Calculated properties

Within HSE06@PBE, zinc-blende ZnSe [F-43m] (-2% uniaxial strain along [001]) is found to have a calculated band gap of 2.32 eV. Experiment gives ZnSe (F-43m) a band gap of 2.7 eV (p-type).
Within LDA, BaS₃ [P-42₁m, No. 113] is found to have a calculated band gap of 1.26 eV. When BaS3 (P-421m) is measured, the band gap is 2.51 eV (nanostructure, diffuse reflectance).
SnHfO₄ [Cmmm, No. 65] was studied in r2SCAN, where its calculated band gap equals 3.03 eV.
Pt₂Ga₃ [P-3m1, No. 164] (on the lattice of Ni2Ga3) was studied in SCAN, where its calculated band gap equals 0.00 eV.
Within HSE06@PBE, Rb₄ClF₃ [Pm-3m, No. 221] is found to have a calculated band gap of 6.77 eV.
perovskite KMgH₃ (-2.25% uniaxial strain along [111], other dimensions held) was studied in HSE06, where its calculated band gap equals 3.70 eV.
Within mBJ, t-ZrO₂ (+3% uniaxial strain along [110], other dimensions held) is found to have a calculated band gap of 4.76 eV. Experiment gives unstrained ZrO2 (tetragonal, P42/nmc) a band gap of 5.8 eV.
Within HSE06, cubic CdS [F-43m, No. 216] is found to have a calculated band gap of 2.21 eV. When it is measured, the band gap is 2.42 eV (sphalerite, 298 K).
Within GW (G0W0@PBE), ordered Sc₀.₅Ga₀.₅N [P3m1, No. 156] (on the lattice of ScInN2) is found to have a calculated band gap of 2.14 eV.
Within HSE06, In₃P₂As [I-4m2, No. 119] is found to have a calculated band gap of 1.09 eV.
Within HSE06, antifluorite Rb2S [Fm-3m] is found to have a calculated band gap of 3.02 eV.
YAgSb₂ [P4/nmm, No. 129] was studied in PBEsol, where its calculated band gap equals 0.00 eV.
Within PBE+D3, InGa2AlAs4 [P-4m2] (on the lattice of InGa2AlP4) is found to have a calculated band gap of 1.01 eV.
β-Li3N [P63/mmc] (-3% uniaxial strain along [1-100]) was studied in GLLB-SC, where its calculated band gap equals 3.35 eV. When unstrained Li3N (P6/mmm) is measured, the band gap is 2.2 eV (300 K).
Within HSE06, cubic Na₂S is found to have a calculated band gap of 3.49 eV.
Within PBE+D3(BJ), wurtzite CdSe (-2% biaxial strain in the (0001) plane) is found to have a calculated band gap of 0.56 eV. In experiments on unstrained CdSe (hexagonal, P63mc), the band gap is 1.74 eV.